DFT (r2SCAN) gives NdRh3B (Pm-3m) (remark: 4f moments left out; the magnetic order is undecided) a magnetic moment per atom of 0.12 μB/atom. In experiments on it, the saturation moment per atom is 0.46 μB (polycrystal, magnetization at 2 K in 120 kOe). VASP (mBJ) predicts that Ga3InAsSb3 with −2% applied strain has a log₁₀ of the direct e-e-h Auger–Meitner coefficient Cn of -27.80 cm⁶/s, a log10 of the direct hole Auger coefficient Cp of -26.72 cm⁶/s and an energy offset of the lowest satellite valley (X or L) of -0.100 eV.